Computed values

LiYZr2O6 in Pmn21 by r2SCAN meta-GGA => formation enthalpy -3.5 eV per atom
orthorhombic AlCrZr in Cmcm, double counting: fixed, kelvin: 600 by PBEsol+DMFT at 600 K with a fixed double counting => magnetic-ion character at the poorer band edge in DMFT, set to 0 if gapless or if a wide band determines the gap 0.0 %
CsBiO2 in P21/c by r2SCAN+rVV10 => K0 35 GPa
β-calcium borohydride in P42/m by HSE06 hybrid DFT => cell volume per atom 9 Å³/atom
rhombohedral Cl3CoLi in R3c by r2SCAN+U+rVV10 => max. AM spin splitting 0.16 eV, stabilization energy of the best altermagnetic state over the best non-altermagnetic state 8.4 meV per magnetic atom
orthorhombic OsPTi in Ima2 by r2SCAN meta-GGA => magnetic moment per atom 0.0 μB/atom
Ba2NiReO6 in Fm-3m by r2SCAN+U => max. atomic moment 1.75 μB, saturation magnetisation μ_0M_s 0.27 T, unsigned degree of spin polarisation at EF 100 %, magnetic energy difference ΔE = E_other − EFM (lowest-energy other order) 7 meV per magnetic atom [expt.: saturation moment per atom 0.1 μB; Ba2NiReO6 (six-layer hexagonal, P3m1): ordered moment 1.6 μB (for Ni, along c, neutron powder diffraction)]
orthorhombic B2C4Lu in Cmmm by r2SCAN meta-GGA => formation enthalpy -0.3 eV per atom
MgHgSiS4 in I-4 by r2SCAN meta-GGA => cell volume per atom 24 Å³/atom
solid hydrogen peroxide (H2O2) in P41212, compare: mixture by DFT-LDA => DFT-LDA bandgap Eg 4.52 eV
rhombohedral NiO6Pr2Si in R-3 by r2SCAN meta-GGA (remark: 4f moments left out) => max. atomic moment 1.65 μB, saturation magnetisation μ_0M_s 0.00 T, magnetic energy difference ΔE = E_other − EFM (lowest-energy other order) -6 meV per magnetic atom
rhombohedral C6Cl2Pb in R-3m by r2SCAN+rVV10 => cell volume per atom 17 Å³/atom
orthorhombic In3Mg2NdPt3 in Amm2 by DFT (PBEsol) => f-electron excitation energy to the unoccupied bands in the Hubbard-I approximation 4.7 eV
tetragonal CaN2Th in I41/amd by r2SCAN meta-GGA => density 7.44 g/cm³, decomposition energy (negative if stable) -172 meV per atom, atomization energy per atom 6.04 eV per atom
IrTeI in P-3m1 by r2SCAN+rVV10 => cell volume per atom 27 Å³/atom
rhombohedral AsCl3Tl6 in R-3c by r2SCAN+rVV10 => density 7.26 g/cm³, decomposition energy (negative if stable) 129 meV per atom, atomization energy per atom 2.72 eV per atom
tetragonal Bi2SiZr4 in I4/mcm by DFT (PBE) => magnetic moment per atom 0.0 μB/atom
rhombohedral barium cobalt vanadate in R-3, double counting: following, kelvin: 600 by PBEsol+DMFT at 600 K, paramagnetic => Eg (DMFT, paramagnetic) 2.2 eV, largest long-time local moment (z component, paramagnetic DMFT) 2.8 μB, highest DMFT-calculated instantaneous local moment along the quantization axis 2.86 μB
rhombohedral ordered Cs2K0.5Li0.5GaF6 in R-3m by r2SCAN meta-GGA => formation enthalpy -3.1 eV per atom
CsHgAsS4 in I-4 by r2SCAN+rVV10 (remark: the crystal is unstable) => energy released on O2 uptake 4.88 eV per molecule
monoclinic CuLiMnSe2 in P2/m by r2SCAN meta-GGA => transport spin polarization for the optimal current direction 0.0 %, max. AM spin splitting 0.00 eV, mean altermagnetic band splitting 0.000 eV
rhombohedral I2IrTh2 in R-3m by r2SCAN+rVV10 => formation enthalpy -1.3 eV per atom
orthorhombic F4Mo2O in Cmmm by r2SCAN+U => formation enthalpy -2.4 eV per atom
tetragonal B4Ir4Sr in I4/m by r2SCAN meta-GGA => formation enthalpy -0.4 eV per atom